Al2Fe3Si4 (Cmcm, No. 63) by GGA-PBEsol => formation enthalpy -0.5 eV per atom
scheelite-type WBaO4 (I41/a, No. 88) by vdW-DF3-opt2 => average volume per atom 17 A^3/atom
HfCs2F6 (P-3m1, No. 164) by PBE0 => maximum Gamma-point phonon wavenumber with the LO-TO correction 580 cm⁻¹
hexagonal WC (P-6m2, No. 187), r²SCAN-relaxed geometry by RPA => formation enthalpy -0.2 eV per atom [lab value: formation enthalpy = -9.67 kcal/mol, or -0.21 eV/atom (α, 298.15 K)]
PbHfO3 (Pbam) by PBE+D3 => C33 249 GPa, C44 71.6 GPa, C66 81.1 GPa
chalcopyrite MgSiP2 by r2SCANh => a-axis lattice constant 5.714 Å, c 10.176 Å [lab value: a = 5.721 Å (chalcopyrite, 298 K)]
CrSc3O6 (R-3, No. 148) by DFT-LDA => maximum Gamma-point phonon wavenumber with the LO-TO correction 724 cm⁻¹
L12 Cu3Pd by r2SCAN+D4 => average volume per atom 12 A^3/atom [lab value: volume = 12.56 Å³/atom (diffraction)]
WCl6 (R-3, No. 148) by vdW-DF3-opt2 => formation enthalpy -1.1 eV per atom [lab value: formation enthalpy = -602.5 kJ/mol (298 K)]
Au2LaGe2 (I4/mmm, No. 139) by HSE06+D3 => a-axis lattice constant 4.380 Å, c 10.349 Å [lab value: a = 4.422, c = 10.45 Å (ThCr2Si2-type tetragonal, 300 K, powder XRD)]
CuB2O4 (I-42d) by revPBE => static k value 8 [lab value: static permittivity = 5.3 (tetragonal, ceramic, 293 K, terahertz time domain spectroscopy)]
Cs2Ag2TiS4 (P42/mcm) by vdW-DF3-opt2 => a-axis lattice constant 5.984 Å, c 13.566 Å [lab value: a = 6.024, c = 13.566 Å (153 K, X-ray diffraction)]
NaCl-type YbSe by OFR2 => C33 160 GPa, C44 32.5 GPa, C66 32.5 GPa
Mo3Sb7 (Im-3m) by BEEF-vdW => average volume per atom 23 A^3/atom
B2 AgLa by GGA-PBE => a-axis lattice constant 3.831 Å [lab value: a = 3.814 Å (CsCl type, polycrystal, 298 K, X-ray diffraction)]
In3Lu5 (P63/mcm, No. 193) by GGA-PBEsol => average volume per atom 26 A^3/atom
LiIO3 (P63, No. 173) by r2SCAN meta-GGA => average volume per atom 13 A^3/atom [lab value: volume = 13.44 Å³/atom (diffraction)]
KF (Fm-3m, No. 225) by SCAN => calculated energy band gap 6.9 eV [lab value: band gap = 11.0 eV (NaCl structure, approximate value)]
double perovskite TiMgLa2O6 by PBE0 => calculated minimum direct energy gap 5.77 eV
Nb4GaS8 (F-43m, No. 216) by revPBE+D3 => net magnetization 0.0 μB per atom
beta-brass (ZnCu) by HSEsol => formation enthalpy -0.1 eV per atom [lab value: formation enthalpy = -23.9 kJ/mol, or -0.124 eV/atom]
zincblende CuBr by HSEsol => high-frequency dielectric constant 4.38 [lab value: electronic permittivity = 4.08 (zincblende)]
sphalerite-type CdSe by BLYP => C33 50.5 GPa, C44 21.3 GPa, C66 21.3 GPa
alpha-NiS by B3LYP => B0 96 GPa [lab value: bulk modulus = 156 GPa (NiAs type, isothermal, powder XRD)]
TiAl3-type Pd3Ta by vdW-DF3-opt2 => formation enthalpy -0.5 eV per atom [lab value: formation enthalpy = -144.4 kJ/mol, or -0.3742 eV/atom (direct synthesis calorimetry at 1473 K)]
chalcopyrite GaCuSe2 (I-42d, No. 122) by LAK => average volume per atom 23 A^3/atom [lab value: volume = 21.76 Å³/atom (293 K, diffraction)]
TiCaSiO5 (C2/c, No. 15) by GGA-PBEsol => polycrystalline shear modulus G 71.1 GPa, isotropic modulus of elasticity E 180 GPa, isotropic Poisson's ratio 0.267, C11 194 GPa, C12 77.7 GPa, C13 61.6 GPa
orthorhombic GaLaO3 by vdW-DF3-opt2, under hydrostatic pressure => B0 165 GPa [lab value: bulk modulus = 172 GPa (isothermal equation of state from diffraction to 2.2 GPa)]
Cs2KMnF6 (Fm-3m) by HSE06+D3 => net magnetization 0.4 μB per atom
Ga2BaSi2O8 (C2/c, No. 15) by r2SCAN+rVV10 => static k value 8 [lab value: Ga2BaSi2O8 (phase not stated): static permittivity = 7.6 (ceramic, at microwave frequency)]
beta-K2SO4 by GGA-PBE => a-axis lattice constant 7.606 Å, unit-cell parameter b 5.882 Å, c 10.274 Å [lab value: a = 7.451, b = 5.75, c = 10.04 Å (200 K, diffraction, on the paper's own axes)]
rocksalt YbS by vdW-DF-cx => a-axis lattice constant 5.488 Å [lab value: a = 5.686 Å (polycrystal, 300 K, X-ray diffraction)]